Computed values

- Al2SbBi in I-42d: r2SCAN density 5.185 g/cm³, mean distance to the nearest neighbour 2.698 Å, lattice constant a 6.271 Å, lattice constant c 12.53 Å, mean distance from the Al site to its 4 nearest neighbours 2.715 Å
- Ga2AlP2Bi in Imm2: MACE-MPA-0 (machine-learned potential) energy of formation -0.24 eV per atom
- SnGe6Pb in R3m: PBEsol volume 26.3 Å³ per atom
- Au2Ni3AgIn2 in C222: PBEsol volume 15.1 Å³ per atom
- IrGe2 in Fm-3m: HISS+SOC (remark: doubtful) mean Fermi velocity 7.250 10⁵ m/s
- SnPtS4 in P-3m1, at 0.5 GPa: PBEsol on HSE06 bands with spin–orbit coupling electron mobility at 300 K (mean over directions) 126.7 cm²/(V s), electron mobility at 300 K (in the basal plane) 138.4 cm²/(V s), electron mobility at 300 K (along c) 103.3 cm²/(V s)
- SrMg in Pm-3m: HSE06 density of states within about 0.2 eV of the Fermi level 0.719 states/eV per atom, mean Fermi velocity 6.154 10⁵ m/s
- CdHg4STe4 in Imm2: r2SCAN volume 33.4 Å³ per atom
- YScCTe in P-6m2: HSE06 elastic constant C33 201.7 GPa, elastic constant C44 71.34 GPa, Poisson's ratio (Hill average) 0.239, longitudinal speed of sound in a polycrystal 5.726 km/s, transverse speed of sound in a polycrystal 3.352 km/s, elastic Debye temperature 406.6 K
- Hf3NbC2Si2 in P3m1: r2SCAN density of states within about 0.2 eV of the Fermi level 0.444 states/eV per atom
- CrAu3 in Pm-3m: PBEsol energy of formation 0.10 eV per atom
- Au2AlBSe4 in I-4: r2SCAN volume 21.5 Å³ per atom
- Ca2Co3Au in R-3m, under biaxial strain of +1% in the (10-10) plane: PBEsol+DMFT calculated band gap 0.00 eV
- PbCd2Se2S in Cm: PBEsol (remark: doubtful) hole mass (harmonic mean over directions) 0.907 m_e
- BAl3P3As in Pmm2: PBEsol energy of formation -0.30 eV per atom
- CoCu2In2 in P3m1, pressurized to 16 GPa: PBEsol lattice constant a 3.989 Å, lattice constant c 5.166 Å, density 9.696 g/cm³, mean distance to the nearest neighbour 2.440 Å, shortest distance from In to its first shell of neighbours 2.476 Å, longest distance from In to its first shell of neighbours 2.949 Å
- SrIrRhS6 in P312: PBEsol volume 19.8 Å³ per atom
- Li5PS in P4/mmm, uniaxial strain ε = -0.8% along [001]: r2SCAN+D3(BJ)-ATM lowest optical phonon at the zone centre (negative if imaginary) 169.8 cm⁻¹, mean electronic relative permittivity 5.200, long-wavelength refractive index (mean over directions) 2.280, birefringence (extraordinary less ordinary index) -0.021
- YAgTeSe in Cmm2: PBEsol (remark: doubtful) static permittivity 19.7
- HfZrTiSe6 in P312: BEEF-vdW elastic constant C33 14.08 GPa, elastic constant C44 3.50 GPa, Poisson's ratio (Hill average) 0.222
- full-Heusler MnFe2Si, under biaxial strain of -0.8% in the (110) plane: PBEsol (remark: without LO-TO splitting) top optical phonon 369 cm⁻¹
- MgPbSn2Te4 in P2/m: BEEF-vdW volume 33.1 Å³ per atom
- TaNbMoRh in P4mm: PBEsol lowest optical phonon at the zone centre (negative if imaginary) 115.1 cm⁻¹
- NaAg4Br5 in I4/mmm: PET-OMat-S (machine-learned potential) lowest optical phonon at the zone centre (negative if imaginary) 21.87 cm⁻¹
- AuRhIn2 in P4/mmm: SevenNet-0 (machine-learned potential) lowest optical phonon at the zone centre (negative if imaginary) 12.68 cm⁻¹
- Cd5STe4 in R3m, +1.6% uniaxial strain along [1-100], other dimensions held: HSE06 (remark: without LO-TO splitting) top optical phonon 265 cm⁻¹
- Nb2Sn in Cmmm: WC density of states within about 0.2 eV of the Fermi level 0.610 states/eV per atom
- LaNi4Ga in Cmmm: PET-OMat-S (machine-learned potential) lowest optical phonon at the zone centre (negative if imaginary) 94.02 cm⁻¹
- Rh5Cd in P4/mmm: HSE06 elastic constant C33 338.2 GPa, elastic constant C44 119.0 GPa, Poisson's ratio (Hill average) 0.289, longitudinal speed of sound in a polycrystal 5.585 km/s, transverse speed of sound in a polycrystal 3.042 km/s, elastic Debye temperature 415.3 K
- Mn2GaC in P63/mmc, lattice parameters set to Mo2GaC values: rSCAN density of states within about 0.2 eV of the Fermi level 0.421 states/eV per atom, spin polarisation near the Fermi level 5.18 %, largest spin moment on one atom 2.986 μB [observed: Mn2GaC (P63/mmc): ordered moment = 1.51 μB (film, 150 nm, for Mn, 300 K, neutron diffraction)]
- AgBiF4 in P4/mmm: DD-RSH-CAM calculated band gap 5.95 eV
- In3AlAs2Sb2 in P3m1, pressurized to 6 GPa: r2SCAN (remark: without LO-TO splitting) top optical phonon 369 cm⁻¹